DFT results

With HSE, we obtain for ordered Sn0.5Si6.5Pb in P-42m (-1.2% biaxial strain parallel to (001)) a theoretical band gap of 0.17 eV.

Calculations on Al5CuPtAg in P4mm with HSE yield a theoretical band gap of 0.00 eV.

Calculations on Ca2SbH in P4/nmm with PET-OMat-S (machine-learned potential) yield a shear modulus (Hill average) of 30.06 GPa, a Young's modulus (Hill average) of 72.44 GPa, an elastic constant C11 of 72.87 GPa, an elastic constant C12 of 27.08 GPa, an elastic constant C13 of 15.58 GPa and an elastic constant C33 of 108.5 GPa.

Calculations on BaAu2AlSn in P4/nmm with r²SCAN yield a density of states within about 0.2 eV of the Fermi level of 0.506 states/eV per atom.

Calculations on Fe2Pd3Ni3 in Pm with GGA-PBEsol yield a net moment of 1.05 μB per atom.

Calculations on YScAu2Cd2 in P4/mmm (+3% biaxial strain in the (110) plane, other dimensions held) with LDA yield a density of states within about 0.2 eV of the Fermi level of 0.537 states/eV per atom.

With TM, we obtain for Sc4S in Cmce an energy of formation of -0.70 eV per atom.

With r²SCANh, we obtain for PtPbO3 in Cmcm a theoretical smallest direct gap of 1.521 eV.

With GGA-PBEsol, we obtain for CuCrO4 in Cmcm (-0.8% uniaxial strain along [100]) (remark: doubtful: this method may have relaxed the cell to another structure than the given one) a density of states within about 0.4 eV of the Fermi level of 0.424 states/eV per atom.

Calculations on Sn4MnNi3La2 in P-4m2 with LDA (remark: not the ground state) yield a theoretical band gap of 0.00 eV.

Calculations on Hf3Fe4Ga in R-3m with r²SCAN yield a volume of 14.2 Å³ per atom.

Calculations on CsKMoBr6 in F-43m with HSE yield a density of states within about 0.2 eV of the Fermi level of 0.543 states/eV per atom, a spin polarisation near the Fermi level of 100 % and a largest spin moment on one atom of 1.577 μB.

Calculations on HfBi2PbO6 in R3 with GGA-PBEsol yield a volume of 15.5 Å³ per atom.

With EAM (force field), we obtain for iron monoaluminide in Pm-3m a volume of 13.5 Å³ per atom. Measurements on it find a volume of 12.32 Å³/atom (diffraction).

With GGA-PBEsol, we obtain for Co7Ge in Fm-3m a density of states within about 0.2 eV of the Fermi level of 1.266 states/eV per atom, a spin polarisation near the Fermi level of -69.90 % and a largest spin moment on one atom of 1.694 μB.

With HSE, we obtain for Ba2PtCu in Amm2 a density of states within about 0.2 eV of the Fermi level of 0.526 states/eV per atom, a mean Fermi velocity of 4.703 10⁵ m/s, a shear modulus (Hill average) of 14.05 GPa, a Young's modulus (Hill average) of 35.47 GPa, an energy relative to the R3m structure of 37.46 meV/atom and a Poisson's ratio (Hill average) of 0.262.